Calculated properties

Q: What does r2SCAN meta-GGA give for SrZnBi2 (space group I4/mmm, tetragonal)?
A: The net magnetization is 0.00 μ_B/atom.

Q: What does r2SCAN meta-GGA give for Ac2MgSnO6 (space group P21/c)?
A: The net magnetization is 0.00 μ_B/atom.

Task: estimate the r²SCAN+rVV10 result for chromic chloride (space group P63/mcm, hexagonal).
Answer: net magnetization 0.00 μ_B/atom
As measured, CrCl3 (rhombohedral low-temperature phase, R-3) has a saturation moment per atom of 0.75 μB (in a saturating field, 2 K, magnetization).

Task: estimate the r2SCAN meta-GGA result for TmAg2AsS4 (space group P2) (remark: 4f moments left out).
Answer: net magnetization 0.00 μ_B/atom

Q: What does r2SCAN meta-GGA give for Tl2V4O10(TeO3) (space group P1)?
A: The net magnetization is 0.00 μ_B/atom.

Q: What does r²SCAN+rVV10 give for K2Na(BF4)3 (space group P-3c1)?
A: The net magnetization is 0.00 μ_B/atom.

Task: estimate the r2SCAN meta-GGA result for Zr4RhCu (space group P4/nbm, tetragonal).
Answer: net magnetization 0.00 μ_B/atom

Task: estimate the r²SCAN+rVV10 result for Ba2ZnGeSi2 (space group Imm2).
Answer: net magnetization 0.00 μ_B/atom

Q: What does rev-vdW-DF2 give for TlBr (space group Cmcm)?
A: The net magnetization is 0.00 μ_B/atom.

Task: estimate the GGA-PBEsol result for Li2In3 (space group P4/mmm).
Answer: net magnetization 0.00 μ_B/atom

Q: What does r²SCAN+rVV10 give for ThRhBi (space group P63mc, hexagonal)?
A: The net magnetization is 0.00 μ_B/atom.

Q: What does r²SCAN+rVV10 give for Tl2PdAs2Se6 (space group P-3, trigonal)?
A: The net magnetization is 0.00 μ_B/atom.

Task: estimate the r2SCAN meta-GGA result for CsCrSbO6 (space group Pmma).
Answer: net magnetization 0.00 μ_B/atom

Task: estimate the r2SCAN meta-GGA result for KAu4 (space group I4/mmm, tetragonal).
Answer: net magnetization 0.00 μ_B/atom

Q: What does r2SCAN meta-GGA give for GdReH4 (space group Cmcm, orthorhombic)?
A: The net magnetization is 0.00 μ_B/atom.

Q: What does r2SCAN meta-GGA give for Li2TiGeO5 (space group Pmn21)?
A: The net magnetization is 0.00 μ_B/atom.